First-principles data

KNaTa2O6 (P4/mmm) (+1.2% biaxial strain in the (110) plane) was studied in SevenNet-0 (machine-learned potential), where its mean atomic volume equals 13.1 Å3/atom.
the manganese zirconium lead oxide Mn2ZrPbO6 (No. 146) was studied in LDA, where its net spin moment equals 0.20 μ_B/atom.
the bismuth titanium aluminum oxide Bi2TiAlO6 (No. 123) was studied in r²SCAN, where its mean atomic volume equals 11.5 Å3/atom.
Within revPBE, CoNi2Al3 intermetallic (No. 10) is found to have a N(E) within ~0.4 eV of E_F of 0.564 states/eV per atom.
Within r²SCAN, HfZr2TaSi4 (Pmmm) (remark: doubtful: it includes the strain energy of another functional's geometry) is found to have a formation energy of -0.43 eV atom⁻¹.
Within PBE, NaOH (No. 129) (remark: doubtful) is found to have a c-axis lattice parameter of 4.667 Å.
Ba2Ca3As2O2 (No. 139) was studied in PBEsol, where its incompressibility equals 48 GPa.
Within PBE, Ta2NbCrV2C4 (No. 6) is found to have a calculated electronic band gap of 0.00 eV.
Within PBE, the titanium tantalum aluminum carbide TiTa8AlC6 (No. 187) is found to have a lattice parameter a of 3.128 Å, a c-axis lattice parameter of 24.70 Å, a density ρ of 12.65 g/cc, a mean NN distance of 2.292 Å, a shortest Ti nearest-neighbour distance of 3.026 Å and a maximum first-shell bond length around titanium of 3.128 Å.
the yttrium scandium aluminum nitride YScAl2N4 (No. 25) (uniaxially strained by -4.5% along [100]) was studied in PET-OMAD-S (machine-learned potential), where its mean atomic volume equals 10.3 Å3/atom.
Within PBEsol, cubic Laves phase CaAl2 ((001)-plane biaxial strain: +3%, cell clamped out of plane) is found to have a mean NN distance of 3.002 Å, a shortest Ca nearest-neighbour distance of 3.309 Å and a maximum first-shell bond length around calcium of 3.506 Å.
Within PBEsol, MgF2 (Pa-3) (at 5 GPa) (remark: without LO-TO splitting) is found to have an ω_max(Γ) of 488 1/cm. In experiments on MgF2 (P42/mnm) at ambient pressure, the highest zone-centre phonon is 515 cm⁻¹ (polarized Raman scattering at room temperature).
3C-SiC (No. 216) was studied in GW (G0W0@PBE), where its calculated minimum direct band gap equals 5.623 eV. Experiment gives it a smallest direct gap of 6.0 eV (cubic, 300 K).
Within PBEsol, the barium carbide Ba3C (No. 193) (using the Ba3N cell parameters) is found to have a calculated electronic band gap of 0.00 eV.
RhGe (Pnma) (+1.6% uniaxial strain along [100]) was studied in PBEsol, where its mean atomic volume equals 14.9 Å3/atom. In the lab, unstrained RhGe (Pnma) shows a volume of 15.01 Å³/atom (diffraction).
CoNiSi2 (P4/mmm) (-3.6% biaxial strain in the (100) plane, other dimensions held) was studied in GFN1-xTB (tight binding), where its lowest Γ-point phonon frequency excluding acoustic modes (imaginary reported as negative) equals 118.1 1/cm.
cattierite (CoS2) was studied in AM05, where its net spin moment equals 0.33 μ_B/atom. In experiments on it, the saturation moment per atom is 0.28 μB (ground state).
Within PBEsol, HfZrSe4 (P21/m) is found to have a shear modulus (VRH average) of 33.25 GPa, a polycrystalline Young's modulus (Hill) of 86.16 GPa, an isotropic Poisson ratio (VRH) of 0.296, a polycrystalline P-wave velocity of 3.977 km s⁻¹ and an aggregate shear-wave velocity V_S of 2.143 km s⁻¹.
Within r²SCAN, YPdIn (F-43m) is found to have a calculated electronic band gap of 0.00 eV.
the hafnium niobium oxide HfNbO4 (No. 65) was studied in PBEsol, where its mean atomic volume equals 12.1 Å3/atom.
Within PBEsol, FeCoPtNi (Pmmm) (-1% biaxial strain in the (001) plane) is found to have a maximum first-shell bond length around iron of 2.586 Å and an out-of-plane strain ε_⊥ for the (001) orientation of 1.040 %.
InAlAsSb (No. 25) was studied in PET-OMat-S (machine-learned potential), where its shear modulus (VRH average) equals 26.21 GPa, its polycrystalline Young's modulus (Hill) equals 66.72 GPa, its isotropic Poisson ratio (VRH) equals 0.273, its Vickers hardness predicted by an empirical model equals 3.957 GPa, its polycrystalline P-wave velocity equals 4.210 km s⁻¹ and its aggregate shear-wave velocity V_S equals 2.353 km s⁻¹.
Within HSE06@PBE, the tin zinc sulfide SnZnS2 (No. 187) is found to have a calculated electronic band gap of 1.23 eV.
CuAu-ordered In0.5Ga0.5Sb (No. 115) was studied in PBE+D4, where its calculated electronic band gap equals 0.00 eV. Measurements on In0.5Ga0.5Sb (alloy, F-43m) find a band gap of 0.43 eV.
Within PBEsol, NbTiCo4 intermetallic (No. 216) is found to have a density ρ of 8.738 g/cc, a mean NN distance of 2.456 Å, a lattice parameter a of 6.590 Å and a Ti-site bond length averaged over the 16 nearest neighbours of 2.761 Å.
A-La2O3 (under biaxial strain of -3% in the (0001) plane) was studied in PBEsol, where its lattice parameter a equals 3.787 Å, its c-axis lattice parameter equals 6.269 Å, its density ρ equals 6.946 g/cc, its mean NN distance equals 2.374 Å, its shortest La nearest-neighbour distance equals 2.299 Å and its maximum first-shell bond length around lanthanum equals 2.676 Å. When unstrained La2O3 (P-3m1) is measured, the density is 6.51 g/cm³ (approximate). When unstrained La2O3 (hexagonal La2O3 type, P-3m1) is measured, a = 3.93, c = 6.12 Å (X-ray diffraction).
the lead zirconium titanium oxide Pb3ZrTi2O9 (No. 25) was studied in r²SCAN, where its lattice parameter a equals 3.979 Å, its unit-cell parameter b equals 11.83 Å, its c-axis lattice parameter equals 4.320 Å, its density ρ equals 7.779 g/cc, its mean NN distance equals 2.024 Å and its shortest O nearest-neighbour distance equals 1.761 Å.
Pb7S5Te2 (C2/m) (+0.75% uniaxial strain along [010]) was studied in PBEsol, where its maximum first-shell bond length around sulfur equals 3.073 Å and its mean transverse normal strain equals -0.247 %.
high quartz (SiO2) (under biaxial strain of -0.75% in the (10-10) plane) was studied in PBE+D3(BJ) (remark: doubtful), where its reciprocal of the direction-averaged inverse hole effective mass equals 2.474 m_0.
ZnF2 (Fm-3m) was studied in PBE, where its mean atomic volume equals 10.9 Å3/atom. In the lab, ZnF2 (P42/mnm) shows a volume of 11.55 Å³/atom (diffraction).
Within AM05, PtSn4 intermetallic (No. 68) (under biaxial strain of -0.75% in the (001) plane) is found to have a N(E) within ~0.2 eV of E_F of 0.294 states/eV per atom, a ΔE vs. the undeformed cell of 1.221 meV atom⁻¹ and an average in-plane stress (tensile positive) of -1.145 GPa.
TiSiC2 (P63mc) was studied in PBE, where its lowest Γ-point phonon frequency excluding acoustic modes (imaginary reported as negative) equals 81.82 1/cm.